Computed values

| Formula | Space group | System | Functional | Remark | Result | experimental value |
|---|---|---|---|---|---|---|
| EuGe2-type barium disilicide | - | - | LDA | - | average volume per atom 24.2 Å^3/atom | volume = 25.20 Å³/atom (diffraction) |
| HfTi$_3$O$_8$ | No. 21 | +1.2% uniaxial strain along [010] | PBE | - | average electron effective mass 0.68 mₑ | - |
| trigonal GST | - | - | HSE06@PBE | - | computed lowest direct bandgap 0.486 eV | optical gap = 0.5 eV (hexagonal) |
| gadolinium orthogallate | No. 12 | - | PBEsol | - | computed band gap 2.46 eV | - |
| HfZn$_3$ | No. 139 | - | MACE-MPA-0 (machine-learned potential) | - | bulk modulus B 103 GPa | - |
| Al3PAs2 | Imm2 | - | TPSS | doubtful | average electron effective mass 0.31 mₑ | - |
| SSeTeZn₃ | P3m1 | - | PET-OMat-S (machine-learned potential) | - | VRH shear modulus G 25.71 GPa; Young's modulus (Voigt–Reuss–Hill average) 66.34 GPa; elastic stiffness c11 92.55 GPa; elastic stiffness c12 33.87 GPa; elastic stiffness c13 29.66 GPa; elastic stiffness c33 102.8 GPa | - |
| ScCdInO4 | R3m | at 5 GPa | PBEsol | - | volumetric strain -3.129 % | - |
| lanthanum zirconate pyrochlore | - | -2.4% uniaxial strain along [001], other dimensions held | HSE06@PBE | - | computed band gap 5.57 eV | - |
| ZrVN$_2$ | No. 123 | - | LDA | doubtful | magnetic moment per atom 0.11 Bohr magnetons per atom | - |
| Sr$_2$HfSnO$_6$ | No. 123 | at 5 GPa | PET-OMat-S (machine-learned potential) | - | average volume per atom 13.6 Å^3/atom | - |
| MoCrO$_4$ | No. 35 | -1% uniaxial strain along [100] | PBE | - | d$_{max}$ from O to its first coordination shell 2.012 Å; mean transverse normal strain 0.242 % | - |